Simulation summary

SrFe2C2 (No. 139) was studied in r2SCAN (remark: without LO-TO splitting), where its top zone-centre optical mode equals 604 cm^-1.
Within PBEsol, β-SrGeP2O8 (uniaxial [010] strain of +0.5%) (remark: without LO-TO splitting) is found to have a top zone-centre optical mode of 1178 cm^-1.
Within PBEsol, SnZn4Te2Se3 (Cm) (remark: without LO-TO splitting) is found to have a top zone-centre optical mode of 226 cm^-1.
boron monoselenide (No. 164) was studied in PBEsol+D3(BJ) (remark: without LO-TO splitting), where its top zone-centre optical mode equals 1046 cm^-1.
RuB2 (Pmmn) (+2.25% shear strain between [001] and [100]) was studied in PET-OMat-S (machine-learned potential) (remark: without LO-TO splitting), where its top zone-centre optical mode equals 802 cm^-1.
Ag3BiS4 (No. 121) was studied in PET-OMAD-S (machine-learned potential) (remark: without LO-TO splitting), where its top zone-centre optical mode equals 252 cm^-1.
Within PBEsol, CsRbPb2Cl6 (No. 31) (in the CsRbPb2Br6 lattice) (remark: without LO-TO splitting) is found to have a top zone-centre optical mode of 204 cm^-1.
ScAuC2 (No. 38) was studied in SevenNet-l3i5 (machine-learned potential) (remark: doubtful: it relaxed to a cell whose proportions differ from the given one's by over 8%; without LO-TO splitting), where its top zone-centre optical mode equals 1645 cm^-1.
chalcopyrite copper aluminum diselenide (uniaxial [110] strain of +2.25%) was studied in LDA (remark: without LO-TO splitting), where its top zone-centre optical mode equals 361 cm^-1.
MgZn4Se2Te3 (No. 160) was studied in SevenNet-l3i5 (machine-learned potential) (remark: without LO-TO splitting), where its top zone-centre optical mode equals 263 cm^-1.
AgHg2GaTe4 (No. 121) was studied in PET-OMat-S (machine-learned potential) (remark: without LO-TO splitting), where its top zone-centre optical mode equals 180 cm^-1.
KNa2MgH5 (No. 71) was studied in PET-OMat-S (machine-learned potential) (remark: without LO-TO splitting), where its top zone-centre optical mode equals 1363 cm^-1.
Experiment gives unstrained BP (zinc blende, F-43m) a highest zone-centre phonon of 794 cm⁻¹ (300 K, Raman scattering). zinc-blende boron phosphide (-1% equibiaxial strain in (110)) was studied in PBEsol (remark: without LO-TO splitting), where its top zone-centre optical mode equals 832 cm^-1.
Within MACE-MPA-0 (machine-learned potential), CaLaCoCu (Amm2) (remark: without LO-TO splitting) is found to have a top zone-centre optical mode of 179 cm^-1.
Within HSE06, HfZrCo2As2 (P-4m2) (remark: without LO-TO splitting) is found to have a top zone-centre optical mode of 276 cm^-1.
Within r2SCAN, Li3InAl2Se6 (No. 82) (remark: without LO-TO splitting) is found to have a top zone-centre optical mode of 400 cm^-1.
As measured, unstrained S (Fddd) has a highest zone-centre phonon of 476.8 cm⁻¹ (vibrational spectroscopy below 20 K). S (P3221) (+1.5% uniaxial strain along [0001], other dimensions held) was studied in PET-OMat-S+D3(BJ) (machine-learned potential) (remark: doubtful: it relaxed to a cell whose proportions differ from the given one's by over 8%; without LO-TO splitting), where its top zone-centre optical mode equals 488 cm^-1.
Within HISS, VNi (P4/mmm) (remark: without LO-TO splitting) is found to have a top zone-centre optical mode of 311 cm^-1.
Within r2SCAN, Hf4Si3Ge (Pmm2) (remark: without LO-TO splitting) is found to have a top zone-centre optical mode of 360 cm^-1.
CdSnPAs (No. 24) was studied in PET-OMAD-S (machine-learned potential) (remark: without LO-TO splitting), where its top zone-centre optical mode equals 321 cm^-1.
Within LDA, YTlGeI6 (P312) (remark: without LO-TO splitting) is found to have a top zone-centre optical mode of 177 cm^-1.
Within rVV10, SrGa2H6 (No. 160) (in the RaGa2H6 lattice) (remark: without LO-TO splitting) is found to have a top zone-centre optical mode of 1744 cm^-1.
MgNi2In (P63/mmc) was studied in PET-OMat-S (machine-learned potential) (remark: without LO-TO splitting), where its top zone-centre optical mode equals 307 cm^-1.
Within r2SCAN, SnSi9 (No. 44) (remark: without LO-TO splitting) is found to have a top zone-centre optical mode of 506 cm^-1.